First-principles data

According to BLYP, rhombohedral As2 Pb1 Pt1 (space group R3m) (P = 4 GPa) has a density of states N(E) averaged over approximately E_F ± 0.2 eV of 0.486 states/eV per atom and an average Fermi velocity of 5.456 10⁵ m/s.
According to r²SCAN+D3(BJ), orthorhombic ordered Hf0.25Zr0.75O2 (space group Pmm2) has an atomic volume of 13 Å³ per atom.
At the GFN1-xTB (tight binding) level, monoclinic Al5 Ga1 N1 P5 (space group Cm) shows a VRH shear modulus G of 37.40 GPa and a Young's modulus (Voigt–Reuss–Hill average) of 95.43 GPa.
According to GGA-PBEsol, Ga2InAlSb4 (space group P3m1) (remark: doubtful) has an elastic modulus C44 of 21.10 GPa, a Poisson's ratio (Voigt–Reuss–Hill average) of 0.311, a calculated Vickers hardness (empirical relation) of 3.185 GPa, an aggregate compressional wave velocity V_P of 3.822 km/s, a shear sound speed (polycrystalline) of 2.001 km/s and a Debye temperature derived from elastic moduli of 213.8 K.
According to GGA-PBEsol, trigonal ordered Si0.5Sn0.5 (space group P3m1) has a density of 4.556 g/cm³, an average nearest-neighbor distance of 2.534 angstrom, a unit-cell parameter a of 4.199 angstrom, a length of lattice vector c of 21.02 angstrom and an average Sn-site bond length (4 nearest neighbors) of 2.676 angstrom.
According to r²SCAN, cubic perovskite potassium tin triiodide (space group Pm-3m) (at the lattice parameters of RbSnI3) has a calculated bandgap of 0.5 eV.
At the GGA-PBEsol level, trigonal ordered Al0.5Sc0.5N (space group P3m1) shows a m_h* (harmonic average over directions) of 0.461 m₀.
According to GGA-PBEsol, rhombohedral Al1 Ga3 O8 Zn2 (space group R-3m) has an average electron effective mass of 0.26 m₀.
According to GGA-PBEsol, tetragonal Ca1 O6 Sr1 Ti2 (space group I-42m) (-4.5% biaxial strain parallel to (001)) (remark: doubtful) has an average electron effective mass of 1.00 m₀.
According to GGA-PBEsol, hexagonal In1 Mn1 O3 (space group P63/mmc) (ferromagnetic configuration) has a unit-cell parameter a of 3.361 angstrom, a length of lattice vector c of 11.73 angstrom, a density of 6.304 g/cm³ and an average nearest-neighbor distance of 1.973 angstrom.
According to GGA-PBE, rhombohedral ordered Ge0.1Si0.9 (space group R3m) has a calculated smallest direct gap of 1.338 eV.
At the PET-MAD-S 1.6 (machine-learned potential) level, orthorhombic Si1 Sn2 (space group Imma) shows an atomic volume of 30 Å³ per atom.
According to MACE-MPA-0 (machine-learned potential), tetragonal Ge2 Hf1 Nb1 O6 (space group P4/mmm) has a formation energy from the elements of -2.1 eV/atom.
According to PET-OMAD-S (machine-learned potential), monoclinic O6 Pb2 Sn1 Ti1 (space group P21/c) (+3% biaxial strain parallel to (001)) has an atomic volume of 13 Å³ per atom.
According to PBE+D4, wurtzite aluminium antimonide (space group P63mc) (-1.2% biaxial strain parallel to (0001)) has an energy difference ΔE with respect to the unstrained lattice of 3.195 meV atom⁻¹ and an average in-plane stress (σ_xx + σ_yy)/2 (tensile > 0) of -1.505 GPa.
At the SevenNet-0 (machine-learned potential) level, hexagonal distrontium germanide (space group P63/mmc) shows an atomic volume of 33 Å³ per atom. As measured, Sr2Ge (Pnma) has a volume of 33.67 Å³/atom (diffraction).
At the GGA-PBEsol level, orthorhombic Al1 Se3 Y1 (space group Imma) shows a density of 5.108 g/cm³, an average nearest-neighbor distance of 2.590 angstrom, a unit-cell parameter a of 6.779 angstrom, a lattice parameter b of 9.976 angstrom, a length of lattice vector c of 6.784 angstrom and an average Se-site bond length (2 nearest neighbors) of 2.540 angstrom.
At the LDA level, CdHgZn2Se4 (space group P3m1) shows a calculated bandgap of 0.0 eV.
At the GGA-PBEsol level, orthorhombic Hf1 Mo1 Si1 (space group Pnma) (under +4.5% shear between [010] and [001]) shows a density of states N(E) averaged over approximately E_F ± 0.4 eV of 0.433 states/eV per atom, an energy difference ΔE with respect to the unstrained lattice of 13.44 meV atom⁻¹ and a tangential stress of 5.923 GPa.
According to PET-OMat-S (machine-learned potential), TiMn2 Laves phase has an atomic volume of 13 Å³ per atom. In experiments on it, the volume is 13.38 Å³/atom (diffraction).
At the rev-vdW-DF2 level, trigonal N3 Ti1 Zr2 (space group P-3m1) shows a density of states N(E) averaged over approximately E_F ± 0.2 eV of 0.345 states/eV per atom.
At the GGA-PBEsol level, monoclinic ordered Ge2.5Si0.5N4 (space group Pm) (+2% equibiaxial strain in (100), other strain components zero) (remark: doubtful) shows a m_h* (harmonic average over directions) of 1.441 m₀.
At the GGA-PBEsol level, cubic Al1 Mo6 Pt1 (space group Pm-3) (-1.5% uniaxial strain parallel to [110]) shows a density of 11.04 g/cm³, an average nearest-neighbor distance of 2.501 angstrom, a shortest Mo nearest-neighbour distance of 2.417 angstrom, a distance from molybdenum to the furthest atom in its first coordination sphere of 3.051 angstrom and an average transverse strain of 0.475 %.
According to MACE-MPA-0 (machine-learned potential), TiSi3C4 (space group P3m1) (at 4.5 GPa) has an atomic volume of 11 Å³ per atom.